Computed values

MS2 gives alpha-Ti$_3$AlC$_2$ an isotropic shear modulus of 140 GPa, an isotropic Young's modulus of 329 GPa, an isotropic Poisson's ratio of 0.175, an elastic constant C11 of 382 GPa, an elastic constant C12 of 78.3 GPa and an elastic constant C13 of 71.2 GPa. When it is measured, the shear modulus is 124 GPa, the Young's modulus is 260 GPa (polycrystal, nanoindentation) and the Poisson's ratio is 0.2 (295 K, pulse-echo ultrasound). PBE predicts that triclinic Ag$_2$Mo$_2$O$_7$ (remark: it relaxed far from the starting structure) has a lattice constant a of 6.067 Å, a lattice constant b of 7.918 Å, a lattice constant c of 7.679 Å, a cell angle α of 116.63 degrees, a cell angle β of 93.44 degrees and a cell angle γ of 100.42 degrees. As measured, it has a = 6.095, b = 7.501, c = 7.681 Å (single crystal, single-crystal XRD, on the paper's own axes).